{"formula": "Ba3Sb2O", "sg": "No. 55", "xc": "r2SCAN", "V/N [A^3/atom]": 34.2, "expt.": "volume 33.35 Å³/atom (293 K, diffraction)"}
{"formula": "AgCoF6", "sg": "P-1", "xc": "r2SCAN", "phonon MFP at 50% of cumulative κL at 300 K from the Boltzmann transport equation with r2SCAN [nm]": 14.6, "relative weight of four-phonon processes in the scattering of heat-conducting phonons at 300 K (r2SCAN Boltzmann transport) [%]": 16.8}